Simulation summary

- RuPdCaSi2 [#119]: HISS density of states within about 0.2 eV of the Fermi level 0.223 states/eV per atom, shear modulus (Hill average) 89.18 GPa, Young's modulus (Hill average) 218.8 GPa, elastic constant C11 262.0 GPa, elastic constant C12 98.08 GPa, elastic constant C13 72.20 GPa
- HfAl2N2 [#166], in the Sc2HfN2 lattice: r²SCAN+D3(BJ) mean distance to the nearest neighbour 2.144 Å, mean distance from the Al site to its 3 nearest neighbours 2.052 Å
- Hg4CdSe3Te2 [#44]: B3PW91 calculated band gap 0.3 eV
- K2TeS2 [#36]: HLE16 hole mass (harmonic mean over directions) 1.952 m_e
- YLiSe2 [#164]: r²SCAN calculated smallest direct gap 2.649 eV
- V4Ni [C2/m], +1.5% biaxial strain in the (001) plane: PET-OMat-S (machine-learned potential) volume 13 Å³ per atom
- VPt [P4/mmm]: GGA-PBEsol volume 14 Å³ per atom [experimental value: volume = 14.08 Å³/atom (diffraction)]
- Ru3LuB [#221], in the HfRu3B lattice: r²SCAN mean distance to the nearest neighbour 2.215 Å, mean distance from the Lu site to its 12 nearest neighbours 2.893 Å